Measurements on BAs (cubic, F-43m) find a band gap of 1.81 eV. HSE06 gives hexagonal BAs (P6_3mc) a calculated band gap Eg of 1.89 eV.
r²SCAN predicts that Nb4O5N3 (Cm) has a ΔHf of -2.13 eV atom⁻¹.
As measured, Ti2N (I41/amd) has a volume of 12.58 Å³/atom (diffraction). r²SCAN predicts that delta′-Ti2N has a volume of 12.6 Å³/atom.
r²SCAN gives triclinic Cu4YO8 (P-1) a volume of 11.9 Å³/atom.
the study of a defect (r2SCAN+rVV10, against HSE06's band edges) predicts that a Se-on-Br substitution (Se_Br) in orthorhombic AlCuBr4 (Pna2_1) has an acceptor-related emission peak energy of 1.83 eV and a defect formation energy E_f (EF at midgap, most favorable chemical potentials) of 0.94 eV.
NEVPT2 gives tetragonal Zn2PCl (I-42d) a position of the ⁴A_2(⁴F) → ⁴T_1(⁴F) band of Co²⁺ of 0.69 eV and an E(⁴T_1(P)) of Co²⁺ of 2.27 eV.
r2SCAN+U+rVV10 gives AgMnAsO4 (Pnma) a magnetic moment of 0.00 μB/atom.
r²SCAN gives monoclinic Pt4Ni5 (C2/m) (remark: the magnetic order is undecided) a magnetic moment of 0.66 μB/atom.